Calculated properties

trigonal Hf4S4Se6Sn (P3m1), +3% uniaxial strain parallel to [1-100]; LDA; theoretical band gap: 0.2 eV
La12Ga3Al (P4/mmm); PBEsol; theoretical band gap: 0.0 eV
tetragonal ordered Sc0.2Al0.4Ga0.4N (I-4m2), -0.5% biaxial strain parallel to (001); HSE06; theoretical band gap: 3.7 eV
monoclinic Cl2HgSSb2Se (Cm), -2% biaxial strain parallel to (100); GW (G0W0 from HSE06); theoretical band gap: 2.1 eV
monoclinic Ba2AlSnAs (barium aluminum tin arsenide) (P21/m), in the unit cell of Ba2GaSnAs; HSE06; theoretical band gap: 0.5 eV
rhombohedral HgInPSe (R3m); r2SCAN; theoretical band gap: 0.2 eV
rhombohedral Ti2InN (titanium indium nitride) (R3m); rSCAN; theoretical band gap: 0.0 eV; vs expt.: Ti2InN (Cr2AlC type, P63/mmc): band gap 0 eV (a metal, no gap)
rhombohedral Ba2Pd6GaAs (barium palladium gallium arsenide) (R-3m), -1% uniaxial strain parallel to [0001]; AM05; theoretical band gap: 0.0 eV
tetragonal Ti-Ni-Pt compound Ti5Ni4Pt (P4/mmm); PBEsol; theoretical band gap: 0.0 eV
trigonal ordered Mg0.25Cd0.75S0.875Se0.125 (P3m1); HSE06; theoretical band gap: 2.0 eV
Ru6CuRhAl16 (C2/m), +1% biaxial strain in the (001) plane; r2SCAN; theoretical band gap: 0.0 eV
hcp Nb (P63/mmc); HSE06; theoretical band gap: 0.0 eV; vs expt.: Nb (Im-3m): band gap 0 eV (a metal, no gap)
VTe (Cmcm), +2.4% uniaxial strain along [100]; PBEsol; theoretical band gap: 0.0 eV
trigonal BaSi2 (P-3m1), biaxially strained by +1.5% in the (11-20) plane, cell otherwise fixed; LDA; theoretical band gap: 0.0 eV; vs expt.: unstrained BaSi2 (phase not stated): band gap 1.3 eV (indirect, approximate)
15R-CSi (R3m), uniaxial [1-100] strain of +1.6%, laterally clamped; r2SCAN; theoretical band gap: 2.2 eV; vs expt.: unstrained CSi (15R, R3m): band gap 3.0 eV (indirect)
tetragonal As2Ba3Cr2O5Sc2 (I4/mmm); HSE06; theoretical band gap: 0.0 eV
rhombohedral HgPb4S5 (mercury lead sulfide) (R-3m); HSE06; theoretical band gap: 1.0 eV
trigonal AlGa2NP2 (P3m1); HSE06; theoretical band gap: 0.0 eV
BaPd2Ga (R-3m); r2SCAN; theoretical band gap: 0.0 eV
rhombohedral HgO8S2Sr (R-3); HSE06; theoretical band gap: 4.7 eV
cubic Pt (Fm-3m), -2.4% uniaxial strain parallel to [001]; BLYP; theoretical band gap: 0.0 eV; vs expt.: unstrained Pt (Fm-3m): band gap 0 eV (a metal, no gap)
Mo2Ga2C (P63/mmc); BEEF-vdW; theoretical band gap: 0.0 eV; vs expt.: band gap 0 eV (metallic, no gap)
rock-salt CaO; LDA; theoretical band gap: 3.5 eV; vs expt.: band gap 7.0 eV (NaCl type, approximate value)
rhombohedral Hf5ZrS3 (hafnium zirconium sulfide) (R3); HSE06; theoretical band gap: 0.0 eV